Computed values

| compound | space group | case | method | enthalpy of formation [eV per atom] | observed |
|---|---|---|---|---|---|
| TiAs2S5 | C2/m | no spin | vdW-DF-cx | -0.58 | - |
| WAsOF7 | P1 | - | r²SCAN+D4 | -2.58 | - |
| Rb3NiO4 | I-42m | - | r2SCAN | -1.08 | - |
| La3ZrSb5 | P6_3/mcm | - | LDA | -1.12 | - |
| orthorhombic ZnSnN2 | Pna2_1 | - | HSE06 | 0.02 | - |
| K3BF6 | Fm-3m | - | HSE06 | -2.68 | - |
| Ba2La2Th2O9 | C2/m | - | r2SCAN | -3.56 | - |
| Sc2Pt2Al | P4/mbm | - | r2SCAN | -1.12 | - |
| Mg2MnPCl3 | P3m1 | - | r2SCAN | -1.58 | - |
| Cs2GaH3 | P-3m1 | - | HSEsol | -0.24 | - |
| K2PdCl5 | P4/mmm | spin-restricted | r²SCAN+rVV10 | -1.52 | - |
| Cr2MoO6 | P2_12_12 | - | r²SCAN+U | -2.12 | - |
| K4Te2(CO3) | P-3m1 | - | r2SCAN | -1.54 | - |
| HfRhIr | Pnma | - | r2SCAN | -0.84 | - |
| KCoIO6 | C2/c | - | r²SCAN+U | -0.92 | - |
| UTaO5 | P222_1 | - | r²SCAN+rVV10 | -3.33 | - |
| SiPN | Pm | - | HSEsol | -0.66 | - |
| K2TiP2 | Ibam | - | HSEsol | -0.74 | - |
| Cu2FeGeSe4 | I-42m | - | r2SCAN | -0.33 | - |
| Tl2SnS3 | P2_1/m | - | r2SCAN | -0.50 | - |
| HfP2S2 | P-3m1 | - | r²SCAN+rVV10 | -1.00 | - |
| FeRe2O8 | P2_1 | - | r²SCAN+U | -1.83 | - |
| TaV2N2 | P6_3/mmc | - | r2SCAN | -1.04 | - |
| TlBa2RuO6 | C2/m | - | r2SCAN | -1.92 | - |
| ZnMnO3 | R3c | - | r²SCAN+U | -1.75 | - |
| Na5GdO4 | Pmmn | - | r2SCAN | -1.92 | - |
| cubic CsFeO2 | - | - | r²SCAN+U+rVV10 | -1.76 | - |
| NaReO4 | P6_222 | - | PBE | -1.85 | NaReO4 (I41/a): formation enthalpy -1057 kJ/mol (evaluated thermochemical data) |
| Cs2CdI4 | I-42m | - | HSEsol | -1.27 | - |
| BiBO3 | R3m | - | r²SCAN+D4 | -1.98 | - |
| ordered Mg0.5Zn0.5S | I-42d | - | r²SCAN+rVV10 | -1.29 | - |
| BaCu2Te2 | I4/mmm | spin-restricted | r2SCAN | -0.81 | - |